Calculated properties

monoclinic ordered SnS₁.₂₅Se₀.₇₅ [Cm] was studied in PET-OMAD-S (machine-learned potential), where its min. optical phonon freq. at Γ (imag. as negative) equals 53.55 cm⁻¹.

Within PBEsol, trigonal CdZnSeTe [P3m1] (+1.6% strain applied along the [11-20] axis) is found to have a min. optical phonon freq. at Γ (imag. as negative) of 33.30 cm⁻¹.

Within PET-OMAD-S (machine-learned potential), BaSrCd10 [P6/mmm] is found to have a ΔEf of -0.25 eV per atom.

Ru2Rh [C2/c] (+2.4% uniaxial strain along [001], other dimensions held) was studied in LDA, where its average DOS within approximately ±0.2 eV of the Fermi level equals 0.868 states/eV per atom, its strain-induced change in total energy equals 12.26 meV atom⁻¹ and its uniaxial stress (tension positive) equals 12.96 GPa.

orthorhombic PtNiSi₂ [Pmn2₁] (-2.4% equibiaxial strain in (001)) was studied in LDA, where its unit cell dimension a equals 3.402 Å, its cell parameter along the b axis equals 5.190 Å, its c-axis lattice parameter equals 5.880 Å, its calculated density equals 9.912 g/cm3, its ⟨dNN⟩ equals 2.322 Å and its min. Si–1NN distance equals 2.314 Å.

Within HSE06, a sheet of InGaS2 (-1% biaxial strain in its plane) is found to have a theoretical band-gap energy of 3.26 eV.

orthorhombic MnFe₂CoNi₈ [Pmm2] (+0.8% equibiaxial strain in (010)) was studied in MEAM (force field), where its strain-induced change in total energy equals 1.146 meV atom⁻¹ and its mean in-plane normal stress in the tension-positive convention equals 2.018 GPa.

Within PBEsol, hexagonal ordered W₀.₄Mo₀.₆N [P-6m2] is found to have a volume of 10.0 A^3/atom.

tetragonal HfGeSi₄N₈ [I-4] (+1.5% strain applied along the [001] axis) was studied in PBEsol, where its strain-induced change in total energy equals 0.648 meV atom⁻¹ and its uniaxial stress (tension positive) equals 1.407 GPa.

Within PET-OMAD-S+D3(BJ) (machine-learned potential), trigonal PbCdI₄ [P3m1] (+3.6% equibiaxial strain in (0001)) (remark: without LO-TO splitting) is found to have a highest Γ-point phonon frequency of 129 cm⁻¹.

orthorhombic La₂PdNiGa₄ [Amm2] (-1% strain applied along the [010] axis) was studied in PET-OMat-S (machine-learned potential), where its volume equals 20.8 A^3/atom.

Within MACE-MPA-0 (machine-learned potential), Ni3Pd [Fm-3m] (at 2 GPa) is found to have a volume of 12.1 A^3/atom.

orthorhombic VTiGe₂ [Pmmn] (fixed HfTiGe₂ cell) was studied in PBE, where its ⟨dNN⟩ equals 2.678 Å and its mean bond length between the V site and its 12 nearest neighbours equals 2.961 Å.

monoclinic PdNi₃Si₄ [Pm] was studied in PBEsol, where its average DOS within approximately ±0.2 eV of the Fermi level equals 0.261 states/eV per atom.

trigonal MoSeS [P-3m1] was studied in PET-OMAD-S+D3(BJ) (machine-learned potential), where its volume equals 17.4 A^3/atom.

Within PBE+D3(BJ), tetragonal Pb₄C₃Ge [P-4m2] is found to have an average DOS within approximately ±0.2 eV of the Fermi level of 0.186 states/eV per atom.

Within MACE-MPA-0 (machine-learned potential), monoclinic HfTiSe₂Te₂ [P2/m] is found to have a bulk elastic modulus of 11 GPa.

monoclinic Ag₂CuSn [P2₁/m] was studied in MACE-MPA-0 (machine-learned potential), where its volume equals 17.8 A^3/atom.

When unstrained SiO2 (P42/mnm) is measured, the optical gap is 8.75 eV (single crystal, 290 K, optical absorption threshold). Within HSE06@PBE, β-tridymite SiO₂ [P6₃/mmc] ([1-100], [11-20] shear strain component = +4.5%) is found to have a theoretical Eg (direct) of 7.083 eV.

Within r2SCAN, tetragonal Pb₂CdSn₂Te₅ [P4mm] is found to have a unit cell dimension a of 4.451 Å, a c-axis lattice parameter of 16.02 Å, a calculated density of 7.335 g/cm3 and a ⟨dNN⟩ of 3.111 Å.

rock-salt HfC [Fm-3m] (+1.12% shear strain between [001] and [110]) was studied in vdW-DF2, where its average DOS within approximately ±0.2 eV of the Fermi level equals 0.141 states/eV per atom, its strain-induced change in total energy equals 0.850 meV atom⁻¹ and its σ_shear equals 1.843 GPa.

rhombohedral IrCoSi₄ [R-3m] (external pressure of 1.5 GPa) was studied in LAK, where its theoretical band-gap energy equals 0.00 eV.

YAl4BN6 [P3m1] was studied in PET-OMat-S (machine-learned potential), where its C11 equals -1782 GPa, its C12 equals 2186 GPa, its C13 equals 94.77 GPa, its C33 equals 366.9 GPa and its C44 equals -137.9 GPa.

cubic Co₃NiSi₈ [Pm-3m] (external pressure of 12 GPa) was studied in GFN1-xTB (tight binding), where its volume equals 13.0 A^3/atom.